Computed values

PET-OMAD-S (machine-learned potential) predicts that indium scandium nitride (InScN2) (Pna2_1, No. 33) (+1.2% axial strain in the [100] direction) has a strain energy per atom of 0.824 meV per atom and a uniaxial normal stress (compression negative) of 1.421 GPa. HSE06+D3(BJ) gives Ga3P2As (P3m1, No. 156) a calculated minimum direct energy gap of 2.209 eV. GGA-PBEsol gives platinum cobalt silicide (PtCo5Si3) (Amm2, No. 38) (in the PtPd5Si3 lattice) a magnetic moment per atom of 0.56 μB per atom. PBE+D3(BJ) gives AlB7N8 (Cmm2, No. 35) (-2% axial strain in the [001] direction) a cell parameter a of 5.222 angstrom, a unit-cell parameter b of 12.93 angstrom, a c of 4.389 angstrom, a density of 2.406 g/cm^3, a mean nearest-neighbour (NN) spacing of 1.453 angstrom and a minimum first-shell distance around N of 1.381 angstrom. GGA-PBEsol gives manganese cobalt phosphide (MnCoP) (Pnma, No. 62) ((100) biaxial strain, ε = -0.5%) a cell parameter a of 5.799 angstrom, a unit-cell parameter b of 3.395 angstrom, a c of 6.559 angstrom, a density of 7.449 g/cm^3, a mean nearest-neighbour (NN) spacing of 2.222 angstrom and a minimum first-shell distance around P of 2.149 angstrom. As measured, MnCoP (Pnma) has a = 5.96, b = 3.49, c = 6.717 Å (diffraction, on the paper's own axes). HSE06@PBE gives tungsten molybdenum oxide (W2MoO9) (P-3m1, No. 164) (+3% axial strain in the [0001] direction) a calculated minimum direct energy gap of 2.117 eV. SCAN gives hafnium niobium titanium carbide (Hf2NbTi3C6) (C2/m, No. 12) ((001) in-plane biaxial strain of -3.6%, no out-of-plane cell relaxation) a DOS within ~0.4 eV of EF of 0.184 states/eV per atom. GGA-PBE predicts that scandium gallium oxide (ScGaO3) (C2/m, No. 12) has an average volume per atom of 11.4 Å^3/atom. r²SCAN gives Mn2FeCo (Pmm2) (+1% uniaxial strain along [001]) (remark: doubtful) a DOS within ~0.2 eV of EF of 1.094 states/eV per atom and an average electron speed at the Fermi level of 2.821 10⁵ m/s. DFT-LDA gives RbAgGeF6 (P3m1, No. 156) (+0.8% axial strain in the [0001] direction) (remark: doubtful: it relaxed to a cell whose proportions differ from the given one's by over 8%) an average volume per atom of 13.1 Å^3/atom. r²SCAN gives wurtzite boron phosphide (P6_3mc, No. 186) a calculated minimum direct energy gap of 2.898 eV. In the lab, BP (F-43m) shows a smallest direct gap of 4.25 eV (film, photo- and electroreflectance). r²SCAN gives In2AlN2As (P3m1, No. 156) a DOS within ~0.2 eV of EF of 0.191 states/eV per atom. PET-OMat-S (machine-learned potential) predicts that AgGeN (P6_3mc, No. 186) has an average volume per atom of 14.8 Å^3/atom. GGA-PBE gives In4As3Sb (P3m1) an average volume per atom of 31.3 Å^3/atom. PET-MAD-S 1.6 (machine-learned potential) predicts that Hf4Al2CN (P-3m1, No. 164) ((0001) biaxial strain, ε = +1%) has a strain energy per atom of 3.052 meV per atom and a half-trace of the in-plane stress tensor (compression negative) of 2.994 GPa. revTPSS predicts that Na2Hf2O5 (P4/mmm) (remark: doubtful: it includes the strain energy of another functional's geometry) has a formation energy of -2.75 eV atom⁻¹. r²SCAN gives GeSi7C8 (P3m1, No. 156) (-2.25% axial strain in the [0001] direction) a CBM effective mass of 0.34 m₀. GGA-PBE predicts that Pd2GeSi (P2_1/m, No. 11) has a DOS within ~0.2 eV of EF of 0.289 states/eV per atom. GGA-PBEsol gives ErGa2 intermetallic (P6/mmm, No. 191) ((10-10) biaxial strain, ε = -0.5%) a DOS within ~0.2 eV of EF of 3.274 states/eV per atom, an average electron speed at the Fermi level of 0.894 10⁵ m/s, a spin polarization P close to the Fermi level of -85.58 %, a highest spin magnetic moment among all atomic sites of 2.471 μ_B, a strain energy per atom of 44.06 meV per atom and a half-trace of the in-plane stress tensor (compression negative) of -0.620 GPa. HSE gives sodium cobalt tin oxide (Na2CoSnO4) (C2/m, No. 12) a highest spin magnetic moment among all atomic sites of 2.630 μ_B. r2SCAN+rVV10 predicts that NbSeTe (P-6m2, No. 187) has a DOS within ~0.2 eV of EF of 1.015 states/eV per atom. PET-MAD-S 1.6 (machine-learned potential) gives LiAg2Al intermetallic (Fm-3m, No. 225) (in the LiAg2In lattice) a K0 of 34 GPa. HSE03 gives yttrium scandium aluminum oxide (Y2ScAlO6) (R-3, No. 148) a calculated band-gap energy of 5.88 eV. r²SCAN predicts that ruthenium bismuth iron oxide (RuBi2FeO6) (R3, No. 146) has a magnetic moment per atom of 0.49 μB per atom. rev-vdW-DF2 predicts that PdTe2 (P-3m1) (on the lattice of NiTe2) has a lowest zone-center optical phonon frequency (negative if imaginary) of 94.92 1/cm. DFT-LDA predicts that palladium disulfide (P6_3/mmc, No. 194) has a formation energy of -0.05 eV atom⁻¹. In experiments on PdS2 (Pbca), the formation enthalpy is -81 kJ/mol (298 K, thermochemical tables). PET-OMat-S (machine-learned potential) gives Ga6PAs2Sb3 (P3m1) a formation energy of -0.20 eV atom⁻¹. MACE-MPA-0 (machine-learned potential) gives InAl3P2Sb2 (Pm, No. 6) a G_VRH of 28.20 GPa and a Young's modulus (Voigt–Reuss–Hill average) of 73.94 GPa. revTPSS predicts that iron cobalt telluride (Fe3CoTe4) (P-4m2, No. 115) ((001) biaxial strain, ε = -3%) has a magnetic moment per atom of 0.89 μB per atom. GGA-PBEsol predicts that Ti2NbMo3 intermetallic (Cmmm, No. 65) ((001) biaxial strain, ε = -1.2%) has a cell parameter a of 3.130 angstrom, a unit-cell parameter b of 4.517 angstrom, a c of 13.18 angstrom, a density of 8.493 g/cm^3, a mean nearest-neighbour (NN) spacing of 2.681 angstrom and a minimum first-shell distance around Ti of 2.660 angstrom. PET-MAD-S 1.6 (machine-learned potential) gives Ge2SbAlTe5 (P3m1, No. 156) (P3m1-type order, 30% pairs of dissimilar atoms) (remark: doubtful: it includes the strain energy of another functional's geometry) a formation energy of -0.17 eV atom⁻¹. PBE+U gives vanadium indium oxide (V4In2O9) (C2/m, No. 12) a formation energy of -2.16 eV atom⁻¹.